According to HSE06+D3, indium monosulfide [R-3m] has a calculated smallest direct gap of 1.62 eV and a crystal density of 4.78 g/cm3. Experimentally, InS (Pnnm) has a smallest direct gap of 2.44 eV (single crystal, 300 K, optical measurements). Experimentally, InS (orthorhombic, Pnnm) has a density of 5.2 g/cm³ (298 K).

According to PBEsol, TaGeSb [P4/nmm] has a bulk modulus B0 of 141 GPa.